Computed values

PBEsol predicts that TiSiSe in P4/nmm has a V/N of 15.7 A^3/atom.
rev-vdW-DF2 predicts that Ta4Te7S in Pm, no. 6 (biaxially strained by +4.5% in the (001) plane) (remark: doubtful: this method may have relaxed the cell to another structure than the given one) has a density of states within about 0.4 eV of the Fermi energy of 0.701 states/eV per atom, an E_strain of 45.30 meV/atom and a mean biaxial stress (tension positive) of 4.721 GPa.
B3LYP predicts that Sc2InGaO6 in R-3, no. 148 (ordered R-3 structure with 33% unlike-atom pairs) has a computed band gap E_g of 5.18 eV.
PBEsol gives InTe (indium monotelluride) in Pm-3m, no. 221 a V/N of 27.1 A^3/atom. In experiments on InTe (Fm-3m), the volume is 29.22 Å³/atom (diffraction).
PBEsol predicts that CdGa4Bi4Se in R3m, no. 160 has a V/N of 31.0 A^3/atom.
PBE0@PBE gives rutile germania in P42/mnm, no. 136 a computed band gap E_g of 4.18 eV. Measurements on it find a band gap of 4.68 eV (rutile, 10 K, optical absorption).
PBEsol predicts that HfTiV2Ge2 in Cmcm, no. 63 has a V/N of 15.4 A^3/atom.
PBEsol gives Pt5Ag in P-62m, no. 189 a computed band gap E_g of 0.00 eV.
N12-SX gives tetragonal dichromium boride a density of states within about 0.2 eV of the Fermi energy of 0.373 states/eV per atom.
MS-PBEl predicts that CsInBiH in P3m1, no. 156 has a formation enthalpy of -0.25 eV/atom.
PBEsol gives Mn2Au4Ni3 in C2/m, no. 12 a net spin moment of 0.96 μ_B/atom.
rSCAN predicts that SrO (strontium oxide) in Pm-3m, no. 221 (at 10 GPa) has a computed band gap E_g of 3.32 eV. In experiments on SrO (phase not stated) at ambient pressure, the band gap is 5.7 eV (indirect, approximate).
PET-OMat-S (machine-learned potential) gives Ag3In2Sn2 in I4mm, no. 107 a V/N of 23.1 A^3/atom.
CAM-B3LYP gives C8H6S2 in P21/c (+2.4% shear strain between [001] and [010]) a computed direct band gap of 6.282 eV.
SevenNet-0 (machine-learned potential) predicts that Ba4CuAgSi6 in Fmm2 has a formation enthalpy of -0.47 eV/atom.
r²SCAN gives KSnAs in P63mc, no. 186 (biaxially strained by -1% in the (10-10) plane) a computed direct band gap of 0.707 eV.